{"compound": "Co4MnNi8(100)", "space_group": "#12", "system": "film thickness 3.9 Å", "method": "DFT (PBEsol)", "work function Φ [eV]": 4.55}
{"compound": "AlGe2La", "system": "thin (001)-oriented layer, film thickness ~7 Å, plane indexed on the ordered lattice", "method": "HSE06 hybrid DFT", "remark": "doubtful: this k-mesh is coarse for a metal", "work function Φ [eV]": 3.70}
{"compound": "AgW(001)", "space_group": "#67", "system": "film thickness 9.3 Å", "method": "WC", "work function Φ [eV]": 4.70}
{"compound": "Pt3Te8", "space_group": "R-3", "system": "(0001) surface, 7.2 Å film", "method": "rVV10", "work function Φ [eV]": 4.77}
{"compound": "Nb8Ni", "space_group": "I4/mmm", "system": "(100) surface, 19.1 Å film", "method": "DFT (PBEsol)", "work function Φ [eV]": 3.75}
{"compound": "BaCo2Ga5(010)", "space_group": "#71", "system": "film thickness 13.7 Å", "method": "r2SCAN meta-GGA", "work function Φ [eV]": 3.74}
{"compound": "NiCuAl", "space_group": "Cmcm", "system": "(010) surface, 11.7 Å film", "method": "r2SCAN meta-GGA", "work function Φ [eV]": 4.74}
{"compound": "C4HfV3(11-20)", "space_group": "#166", "system": "film thickness 4.5 Å", "method": "BLYP", "work function Φ [eV]": 3.54}
{"compound": "AuGe2In3Yb3(10-10)", "space_group": "#189", "system": "film thickness 18.9 Å", "method": "GAM", "work function Φ [eV]": 3.18}
{"compound": "HfS4Sb", "space_group": "#12", "system": "2D sheet, 1-layer", "method": "mTASK", "remark": "doubtful", "work function Φ [eV]": 5.66}
{"compound": "PbCdSnTe3", "space_group": "Imm2", "system": "(100) surface, 6.6 Å film", "method": "DFT-LDA", "work function Φ [eV]": 4.64}
{"compound": "PdSi2Ti2(100)", "space_group": "#127", "system": "film thickness 12.4 Å", "method": "HSE06 hybrid DFT", "work function Φ [eV]": 3.65}
{"compound": "Ag3Sn", "system": "thin (100)-oriented layer, approximately 9 Å in thickness, {11-20}-oriented in the parent hexagonal frame, palladium in place of the outermost silver", "method": "HSE06 hybrid DFT", "work function Φ [eV]": 4.54}
{"compound": "B19 PtTi(110)", "space_group": "#51", "system": "film thickness 8.2 Å", "method": "MS0", "work function Φ [eV]": 4.33}
{"compound": "Ir5Nb4V(110)", "space_group": "#123", "system": "film thickness 8.0 Å", "method": "DFT-LDA", "work function Φ [eV]": 4.36}
{"compound": "CaInMg(100)", "space_group": "#62", "system": "film thickness 7.7 Å", "method": "DFT-LDA", "work function Φ [eV]": 3.22}
{"compound": "N5Ti3Zr2(010)", "space_group": "#71", "system": "film thickness 4.4 Å", "method": "DFT (PBEsol)", "work function Φ [eV]": 2.71}
{"compound": "In3Ru", "system": "thin (100)-oriented layer, film thickness ~10 Å", "method": "DFT (PBEsol)", "work function Φ [eV]": 4.12}
{"compound": "BaGeNi2(11-20)", "space_group": "#166", "system": "film thickness 8.2 Å", "method": "TASK", "work function Φ [eV]": 2.38}
{"compound": "RuIr5Ga4", "space_group": "P4/mmm", "system": "(110) surface, 8.0 Å film", "method": "vdW-DF-cx", "work function Φ [eV]": 4.92}
{"compound": "Hf2Ir2La(100)", "space_group": "#139", "system": "film thickness 4.5 Å", "method": "r2SCAN+SOC", "work function Φ [eV]": 3.54}
{"compound": "ZrTa2NbN4", "space_group": "P-6m2", "system": "(11-20) surface, 6.0 Å film", "method": "HISS", "work function Φ [eV]": 3.91}
{"compound": "Nb3B2", "space_group": "P4/mbm", "system": "(101) surface, 7.2 Å film", "method": "r2SCAN+SOC", "work function Φ [eV]": 3.68, "measured": "Nb3B2 (P4/mbm): work function 3.37 eV (298 K)"}
{"compound": "CoCuTi2(110)", "space_group": "#99", "system": "film thickness 6.4 Å", "method": "DFT (PBEsol)", "work function Φ [eV]": 4.33}
{"compound": "Ge2Mn(100)", "space_group": "#140", "system": "film thickness 11.7 Å", "method": "r2SCAN+rVV10", "work function Φ [eV]": 4.70}
{"compound": "palladium diselenide (PdSe2)", "space_group": "#205", "system": "(001) surface plane, film thickness 12.5 Å", "method": "DFT-LDA", "work function Φ [eV]": 5.24, "measured": "PdSe2 (puckered pentagonal layered, Pbca): work function 4.88 eV (film, 20 layers, Kelvin probe force microscopy)"}
{"compound": "Al6CuRh5(001)", "space_group": "#71", "system": "film thickness 19.1 Å", "method": "vdW-DF3-opt1", "work function Φ [eV]": 4.92}
{"compound": "La2RhSe", "space_group": "R-3m", "system": "(11-20) surface, 6.2 Å film", "method": "HSEsol+SOC", "work function Φ [eV]": 3.04}
{"compound": "IrW(110)", "space_group": "#123", "system": "film thickness 5.8 Å", "method": "HSE06 hybrid DFT", "work function Φ [eV]": 4.81}
{"compound": "AuBaMg2", "system": "thin (001)-oriented layer, film thickness ~13 Å, plane indexed on the ordered lattice, In replacing the outermost Mg atoms", "method": "rev-vdW-DF2", "work function Φ [eV]": 3.83}
{"compound": "AsPSc2(11-20)", "space_group": "#194", "system": "film thickness 7.5 Å", "method": "DFT (PBEsol)", "work function Φ [eV]": 4.19}
{"compound": "BaIr(11-20)", "space_group": "#194", "system": "film thickness 5.3 Å", "method": "r2SCAN meta-GGA", "remark": "doubtful", "work function Φ [eV]": 1.69}